DFT results

- AlNbO4 (aluminum niobate) (space group Pbcn), (010) face, 16.9 Å film: DFT-PBEsol surface energy 1.19 J/m^2
- GeSiO4 (space group P21/c), (010) surface, 8.6 Å film: HSE06@PBE VBM depth below vacuum 9.84 eV
- NbSnS4, sheet: RPBE (remark: doubtful) density of electronic states g(E) within roughly 0.4 eV on either side of the Fermi level 0.349 states/eV per atom
- anti-Ruddlesden–Popper Ca4Bi2O(100) surface, 4.7 Å film: MACE-MPA-0+D3(BJ) (machine-learned potential) surface energy 0.89 J/m^2
- AlB2-type molybdenum diboride: DFT-PBEsol c-axis resistivity–mean free path product 4.558 10⁻¹⁶ Ω m²
- GaVS4 (space group Cmcm): DFT-PBEsol theoretical minimum direct band gap 0.551 eV
- TiS2 (titanium disulfide) (space group I-42d), (110) face, 9.5 Å film: DFT-PBEsol surface energy 0.00 J/m^2
- Al2CS (space group R3m): r²SCAN+D3(BJ) (remark: doubtful: it includes the strain energy of another functional's geometry) E_form -0.63 eV/atom
- hexagonal yttrium oxide(11-20) surface (space group P-3m1), 7.3 Å film: DFT (LDA) (remark: doubtful: it includes the strain energy of another functional's geometry) surface energy 1.73 J/m^2; vs expt.: Y2O3 (cubic, Ia-3): mean surface energy = 1.66 J/m² (surface enthalpy)
- GeSiCSn(11-20) surface (space group P3m1), 7.4 Å film: rev-vdW-DF2 (remark: doubtful: it includes the strain energy of another functional's geometry) surface energy 0.96 J/m^2
- Ni6InAs (space group P4/mmm), neutral Ni vacancy (next to 4 As and 8 Ni), 32-atom cell, from the pure elements: MACE-MPA-0 (machine-learned potential) ΔEf 0.45 eV
- TiO2 (titanium dioxide), (100)-oriented slab, about 9 Å thick: DFT-PBE cell parameter a 2.970 Å, unit cell dimension b 4.648 Å, nearest-neighbor distance averaged over all atoms 1.856 Å, vertical height h between the lowest and highest atoms 8.912 Å
- ThWB4(010) surface (space group Cmmm), 4.8 Å film: DFT-r2SCAN workfunction 3.19 eV
- Sc2Pt3Si2 (space group Pbam): PET-MAD-S 1.6 (machine-learned potential) mean atomic volume 16.1 A^3/atom; vs expt.: volume = 15.87 Å³/atom (298 K, diffraction)
- ScB2 (scandium diboride), (11-20)-oriented slab, about 8 Å thick: DFT-PBE workfunction 3.71 eV
- HfZrCl8 (space group P2): r²SCAN+D3(BJ) mean separation ⟨d⟩ between hafnium and its 6 closest neighbors 2.468 Å, mean separation ⟨d⟩ between zirconium and its 6 closest neighbors 2.498 Å